First-principles data

When Pd₄SrSbP₂ (#123) is calculated with r2SCAN meta-GGA, the optical reflectivity R at 450 nm is 33 %, the optical reflectivity R at 550 nm is 37 %, the optical reflectivity R at 633 nm is 51 % and the optical reflectivity R at 650 nm is 53 %.
We ran r2SCAN meta-GGA on YNi9In2 (R-3m) and found that its m(Y) is -0.06 μB.
When Tl5UTe4 (C2/m) is calculated with r2SCAN+rVV10, the formation energy is -0.51 eV atom⁻¹.
We ran r2SCAN meta-GGA on Mg5Au2Bi2 (Cmce) and found that its volume per atom is 22.9 A^3/atom.
When FeNb₅Ta₂ (#55) is calculated with r2SCAN meta-GGA, the minimum Ta–Fe interatomic distance is 2.72 Å and the nearest-neighbour Nb–Nb distance is 2.79 Å.
When C₄H₄Li₂O₆ (#9) is calculated with r2SCAN+rVV10 shifted to the HSE06 gap, the direct absorption onset at α = 1 μm⁻¹ is 6.30 eV, the calculated absorption onset relative to the band gap is 0.06 eV, the direct absorption onset at α = 10 μm⁻¹ is 6.66 eV, the absorption coefficient at 589 nm from direct transitions is 0.00 per μm and the ideal solar cell efficiency for a 0.5 μm thick absorber with direct absorption only is 0.0 %.
When TlBe₂BO₃F₂ (#155) is calculated with HSE06 hybrid DFT, the calculated smallest direct gap is 6.48 eV, the calculated fundamental gap including spin–orbit effects is 5.41 eV and the calculated direct band gap with SOC is 6.18 eV.
We ran r2SCAN meta-GGA on Na3Ca2AuO6 (C2/m) and found that its EFG tensor eigenvalue Vzz for Ca is 3.00 ×10²¹ V/m², its asymmetry parameter η of the Ca EFG tensor is 0.23, its magnitude of the Ca quadrupole coupling constant is 2.96 MHz and its frequency of the uppermost Ca NQR line is 0.631 MHz.
When In₄Mg₆Ca (#187) is calculated with r2SCAN meta-GGA, the avg. Bader vol. (Ca) is 18.6 Å3, the avg. Bader vol. (Mg) is 9.0 Å3 and the avg. Bader vol. (In) is 50.4 Å3.
When CrHf₅Sb₂ (#140) is calculated with r2SCAN meta-GGA, the magnitude of ms(Cr) with SOC is 2.35 μB.
We ran r2SCAN + spin-orbit coupling on AgNi₄Ca (#216) and found that its orbital moment μL of Ni for spins parallel to the a axis is 0.046 μB.
When PtCdBr₅ (#15) is calculated with r2SCAN+rVV10, the energy above the convex hull is 41 meV per atom, the crystal binding energy relative to isolated atoms is 2.72 eV atom⁻¹ and the mass per unit volume is 6.01 g/cm^3.
We ran r2SCAN+rVV10 on C17H16N2S (P-1) and found that its bandgap pressure coefficient αP is -54.2 meV/GPa, its calculated band-gap deformation potential dE_g/d ln V is 0.64 eV, its calculated change in the smallest direct energy gap per unit volumetric strain is 0.67 eV and its bulk modulus (K) is 11.9 GPa.
Experimentally, CuLi2O2 (Immm) has an ordered moment of 0.96 μB (for Cu, with the whole moment ascribed to copper, at 1.5 K, by neutron diffraction, on a powder). When CuLi₂O₂ (#71) is calculated with r2SCAN+U, the largest on-site spin moment (sphere-integrated) is 0.66 μB.
When KTeOF₃ (#86) is calculated with r2SCAN meta-GGA, the C11 is 47.7 GPa, the C12 is 14.5 GPa, the C13 is 12.9 GPa, the C33 is 52.1 GPa, the C44 is 9.3 GPa and the C66 is 12.5 GPa.
We ran r2SCAN meta-GGA on AlFeY (#74) and found that its magnitude of the Al quadrupole coupling constant is 4.99 MHz and its frequency of the uppermost Al NQR line is 1.50 MHz.
When VS2 (C2/m) is calculated with r2SCAN+rVV10, the avg. Bader vol. (V) is 8.6 Å3 and the avg. Bader vol. (S) is 22.8 Å3.
We ran r2SCAN meta-GGA on GaPtRhSc (#119) and found that its n(Sc 3d) per atom summed over filled states is 1.8, its occupied Sc 3d band center relative to the Fermi level is -3.06 eV, its n(Rh 4d) per atom summed over filled states is 8.4, its occupied Rh 4d band center relative to the Fermi level is -2.66 eV, its n(Pt 5d) per atom summed over filled states is 8.9 and its occupied Pt 5d band center relative to the Fermi level is -4.03 eV.
When YbB₂C (#135) is calculated with r2SCAN meta-GGA, the Yb 5d PDOS at EF (states/eV/Yb atom) is 0.17, the Yb 4f PDOS at EF (states/eV/Yb atom) is 1.11, the B 2p PDOS at EF (states/eV/B atom) is 0.10 and the C 2p PDOS at EF (states/eV/C atom) is 0.091.
We ran r2SCAN meta-GGA on In₂Ag₂Ca (#12) and found that its mean net atomic charge of Ca from Bader analysis is 1.43 e, its mean net atomic charge of Ag from Bader analysis is -0.66 e and its mean net atomic charge of In from Bader analysis is -0.06 e.
When Zn₂CuMgSr (#44) is calculated with r2SCAN meta-GGA, the volume per atom is 20.9 A^3/atom.
When C₂H₅N₄O₃PZn (#14) is calculated with r2SCAN+rVV10, the me* along b is 5.4 m₀, the electron m* at 10° relative to the a axis is 10 m₀ and the me* (10° from c*) is 39 m₀.
We ran r2SCAN+rVV10 on V3Te2Se4 (P3m1) and found that its mass per unit volume is 5.83 g/cm^3.
When RhLa₆P₂S₃ (#12) is calculated with r2SCAN+rVV10, the bare conduction-electron plasma energy Ep is 2.14 eV, the minimum unscreened ħω_p over polarizations is 1.34 eV, the lowest plasmon energy is 11.86 eV, the solar absorptance of an opaque sample is 62 %, the daylight transmittance of a 10 nm film is 55 % and the hyperbolic bandwidth is 0.00 eV.